{"compound": "In3O3F2", "space_group": "C2/m, #12", "system": "gap: G0W0, wavelength: 589, thickness: 500", "method": "r2SCAN with independent particles and G0W0's gap, at long wavelengths", "static refractive index in the independent-particle approximation": 1.74, "long-wavelength birefringence in the independent-particle approximation": 0.034}
{"compound": "SiN2S2O8F6", "space_group": "C2/m, #12", "method": "rev-vdW-DF2", "net spin moment [μB/atom]": 0.0}
{"compound": "AuIrS2", "space_group": "R-3m, #166", "system": "temperature: 300", "method": "Boltzmann equation in the hybrid HSE06", "HSE06 lattice thermal conductivity κ_lat at room temperature, averaged over x, y and z [W/m-K]": 54.1, "lowest directional lattice thermal conductivity at room temperature from the Boltzmann transport equation with HSE06 [W/m-K]": 51.92, "anisotropy factor κ_lat(max)/κ_lat(min) at room temperature from the BTE with the HSE06 hybrid functional": 1.06, "mean frequency-normalised phonon linewidth at room temperature from HSE06 Boltzmann transport [%]": 0.30, "κC/(κP + κC) at room temperature (phonon BTE, HSE06) [%]": 0.00}
{"compound": "Y2Sc3Se5", "space_group": "R-3m, #166", "method": "r²SCAN", "electrical resistivity due to phonon scattering at room temperature in the direction of highest conductivity, calculated with r²SCAN [μΩ·cm]": 57.28, "resistivity anisotropy ρ_max/ρ_min (r2SCAN)": 1.04, "electrical resistivity due to phonon scattering at 77 K, calculated with Ziman's formula and the r2SCAN functional [μΩ·cm]": 12.27, "phonon-limited (1/ρ)(dρ/dT) at room temperature from r2SCAN [% per K]": 0.345, "τ_Drude (300 K, r2SCAN) [fs]": 2.8, "ħω_p (r²SCAN) [eV]": 5.50}
{"compound": "CdTe2", "space_group": "Pa-3, #205", "system": "temperature: 900, bands: hse06, carriers: electrons, doping: 19", "method": "strained cells' levels (r2SCAN, without spin-orbit coupling)", "CBM deformation potential E_def [eV]": 1.8}
{"compound": "Ba8Bi10O27", "space_group": "R-3, #148", "method": "r²SCAN", "RMS Fermi velocity vF,rms [10⁵ m/s]": 3.48, "plasma frequency along the a axis [eV]": 1.10, "plasma frequency ωp along b [eV]": 1.10, "c-axis plasma frequency [eV]": 1.05}
{"compound": "magnesium antimonate", "space_group": "P42/mnm, #136", "system": "temperature: 300", "method": "Boltzmann equation in r2SCAN", "average lattice thermal conductivity at room temperature from the Boltzmann transport equation with r2SCAN [W/m-K]": 29.40, "r2SCAN phonon thermal conductivity κph in the direction of poorest heat conduction at room temperature [W/m-K]": 27.6, "κL,max/κL,min at room temperature (r2SCAN, BTE)": 1.19, "mean relative phonon linewidth at room temperature (BTE, r2SCAN) [%]": 0.71, "off-diagonal share of the lattice thermal conductivity at room temperature from r2SCAN Boltzmann transport [%]": 1.03}
{"compound": "DyHf4Hg5", "space_group": "Cmmm, #65", "method": "r²SCAN", "remark": "4f levels left out", "theoretical Eg [eV]": 0.0}
{"compound": "CuBSe2", "space_group": "P-4m2", "system": "(111) surface", "method": "r²SCAN", "surface energy [J m⁻²]": 0.3}
{"compound": "Mg3AlB6O", "space_group": "R3m", "method": "r²SCAN", "volumetric mass density [g/cm^3]": 2.97, "energy above the lowest-energy combination of other phases [meV atom⁻¹]": 35, "atomization energy per atom [eV/atom]": 5.08, "density of states at the Fermi level [per eV per atom]": 0.12}
{"compound": "Ti5ON4", "space_group": "I4/m", "system": "spin-orbit: if heavy", "method": "isotropic Eliashberg theory in r2SCAN", "superconducting critical temperature Tc from the isotropic Eliashberg equations [K]": 10.6}
{"compound": "molybdenum dioxide", "space_group": "Fm-3m, #225", "method": "r2SCAN+U", "V/N [A^3/atom]": 10, "lab value": "MoO2 (P21/c): volume 10.96 Å³/atom (diffraction)"}
{"compound": "OsIr7Al8", "space_group": "Pm-3m, #221", "method": "r²SCAN", "bulk modulus B [GPa]": 254}
{"compound": "Mg2TeSe", "space_group": "P3m1, #156", "method": "r2SCAN+rVV10", "heat of formation [eV/atom]": -1.2}
{"compound": "Mg2Al2Ta2O9", "space_group": "P-3c1, #165", "method": "r²SCAN", "heat of formation [eV/atom]": -2.9}
{"compound": "thallium metaphosphate", "space_group": "P21/c, #14", "method": "r²SCAN", "theoretical Eg [eV]": 4.3}
{"compound": "MgGa2SnP4", "space_group": "I-4, #82", "method": "r²SCAN", "net spin moment [μB/atom]": 0.0}
{"compound": "Hf2OsRh", "space_group": "Fm-3m, #225", "method": "Meep, on r2SCAN", "dense L/S contrast of the mask [%]": 94.7, "best focus (BF) difference between two pitches on the photomask [nm]": 5.9}
{"compound": "BeW6O12", "space_group": "P1, #1", "method": "HSE", "theoretical Eg [eV]": 2.4}
{"compound": "TiVB4", "space_group": "P6/mmm, #191", "method": "r²SCAN", "heat of formation [eV/atom]": -0.9}
{"compound": "Sc4TiO8", "space_group": "Amm2", "method": "r²SCAN", "remark": "without LO-TO splitting", "top zone-centre optical mode [cm⁻¹]": 723}
{"compound": "MgAl2GeN4", "space_group": "Pmn21", "system": "temperature: 300", "method": "Boltzmann equation in r2SCAN", "average lattice thermal conductivity at room temperature from the Boltzmann transport equation with r2SCAN [W/m-K]": 90.18, "r2SCAN phonon thermal conductivity κph in the direction of poorest heat conduction at room temperature [W/m-K]": 85.2, "κL,max/κL,min at room temperature (r2SCAN, BTE)": 1.10, "mean relative phonon linewidth at room temperature (BTE, r2SCAN) [%]": 0.30, "off-diagonal share of the lattice thermal conductivity at room temperature from r2SCAN Boltzmann transport [%]": 0.26}
{"compound": "Sr3Cu2O5", "space_group": "Immm, #71", "method": "r2SCAN+U", "net spin moment [μB/atom]": 0.0}
{"compound": "AlVO2(OH)2", "space_group": "C2/m, #12", "system": "temperature: 300, mass of: Al, mass: 52.0", "method": "Boltzmann equation in r2SCAN+rVV10, with Al's mass set to 52", "r²SCAN BTE mode-averaged phonon linewidth normalized by frequency at room temperature with mass substitution on one element [%]": 0.77, "wave-like tunneling fraction of the lattice thermal conductivity at room temperature from the Boltzmann transport equation in r2SCAN with the mass of one element altered [%]": 0.48, "Γ_4ph/Γ_total of heat-carrying phonons at room temperature (r2SCAN, BTE, mass of one element changed) [%]": 3.5, "mean free path Λ50 at which the normalized cumulative κ_lat reaches 0.5 (r²SCAN BTE, one element's mass modified, T = 300 K) [nm]": 90.7}
{"compound": "Mg2TiO3", "space_group": "P-1", "system": "(-213) surface", "method": "r²SCAN", "surface energy [J m⁻²]": 1.2}
{"compound": "MgMnTeO6", "space_group": "P-31c", "method": "HSE", "V/N [A^3/atom]": 11}
{"compound": "Li4Ti4O7N", "space_group": "Pmm2, #25", "method": "r²SCAN", "net spin moment [μB/atom]": 0.0}
{"compound": "MgAlSiP3", "space_group": "Cc, #9", "system": "temperature: 300", "method": "Boltzmann equation in r2SCAN", "average lattice thermal conductivity at room temperature (r2SCAN) [W/m-K]": 29.0, "lowest principal lattice thermal conductivity at room temperature from the phonon Boltzmann equation with r2SCAN force constants [W/m-K]": 28.01, "κL,max/κL,min at room temperature (r2SCAN, BTE)": 1.10, "mean relative phonon linewidth at room temperature (BTE, r2SCAN) [%]": 0.48, "off-diagonal share of the lattice thermal conductivity at room temperature from r2SCAN Boltzmann transport [%]": 0.94}
{"compound": "C15 PuCo2", "method": "r²SCAN", "heat of formation [eV/atom]": 0.0}
{"compound": "DyTiNbO6", "space_group": "P21/c, #14", "method": "HSE", "remark": "4f levels left out", "theoretical Eg [eV]": 5.0}
{"compound": "Ba3Ru2O10", "space_group": "P3", "method": "r²SCAN", "volumetric mass density [g/cm^3]": 4.69, "energy above the lowest-energy combination of other phases [meV atom⁻¹]": 55, "atomization energy per atom [eV/atom]": 4.99}
{"compound": "beryllium sulfide", "space_group": "P42/mnm, #136", "system": "(1 0 0) facet", "method": "r2SCAN+rVV10", "surface energy [J m⁻²]": 0.6}